BEEF-vdW run on Cr3 Ir1 [Pm-3m, No. 221] finished: volume = 12.6 Å^3/atom; vs expt.: Cr3 Ir1 (Pm-3n): volume = 12.85 Å³/atom (diffraction)
r²SCAN+D3(BJ)+SOC run on Nb1 Pd1 Si1 [Pnma, No. 62], +1% uniaxial strain along [100] finished: volume = 14.9 Å^3/atom
r²SCAN+D3(BJ) run on Sb1 Sc5 Te4 [Immm, No. 71] finished: volume = 25.0 Å^3/atom
r²SCAN run on Y2Zn2In [P4/mbm] finished: volume = 22.7 Å^3/atom